[r²SCAN+U] Cu2O (red copper oxide) (Cmce): volume = 12 Å³/atom; vs measured: Cu2O (Pn-3m): volume 12.97 Å³/atom (diffraction)
[r2SCAN] SnGa2Mn (P2_1/c): density = 6.97 g/cm³, energy above competing phases = 142 meV/atom, cohesive energy = 3.04 eV/atom, states at Fermi level = 0.37 per eV per atom
[r²SCAN+rVV10] CdCs2GeSe4 (C2/c): shear modulus = 8 GPa, Young's modulus = 23 GPa
[r2SCAN] (221)-oriented Au2AgPd surface (P4/mmm): surface energy = 1.2 J/m2